Calculated properties

copper aluminum oxide (space group P63/mmc, no. 194), on the lattice of CuGaO2
functional: PBEsol
ε_s: 10
experimental value: unstrained CuAlO2 (R-3m): static permittivity = 9.3 (single crystal, in the basal plane, infrared reflectance and fringe fit)